First-principles data

DFT-PBE gives GeSb2Se4 in I-4m2 (remark: doubtful: it includes the strain energy of another functional's geometry) an E_f of -0.16 eV per atom. DFT (LDA) gives FeNa2O3 in Cmc21 (remark: doubtful: it includes the strain energy of another functional's geometry) an E_f of -1.64 eV per atom. PBE+U gives Fe8CoBa4O17 in C2 an E_f of -1.99 eV per atom. rev-vdW-DF2 predicts that Cd2Si2As3Cl3 in Cm has an E_f of -0.37 eV per atom. As measured, ZnS (sphalerite, F-43m) has a formation enthalpy of -205.98 kJ/mol (298.15 K). PBE+D3 gives 6H-ZnS in P63mc (initial space group P63mc, form 2) an E_f of -0.90 eV per atom. Experiment gives CsPbI3 (Pnma) a formation enthalpy of -538.9 kJ/mol (solution calorimetry in DMSO). MACE-MPA-0 (machine-learned potential) gives CsPbI3 in Amm2 an E_f of -1.18 eV per atom. PBE+D3(BJ) predicts that Ga3Tl3Se5Te in Cm has an E_f of -0.32 eV per atom. DFT-PBEsol predicts that Hf5N5O2 in C2/m has an E_f of -2.30 eV per atom. AM05 gives RuNiPd in Fmm2 (remark: doubtful: it includes the strain energy of another functional's geometry) an E_f of 0.35 eV per atom. DFT (r2SCAN) gives Ag5CuSn2 in Pmm2 (remark: doubtful: it includes the strain energy of another functional's geometry) an E_f of 0.06 eV per atom. DFT-PBE gives RuTiC in P-62m an E_f of -0.30 eV per atom. DFT (r2SCAN) predicts that Cr2ThB6 in Immm has an E_f of -0.56 eV per atom. optB88-vdW gives RuIr in P4/mmm (remark: doubtful: it includes the strain energy of another functional's geometry) an E_f of -0.03 eV per atom. DFT-PBE gives Si2As2O in I4/mmm an E_f of -0.56 eV per atom. DFT (r2SCAN) gives BeCd2MgS4 in P3m1 an E_f of -1.01 eV per atom. SevenNet-0 (machine-learned potential) predicts that MgNaRbF4 in P4/mmm has an E_f of -2.87 eV per atom.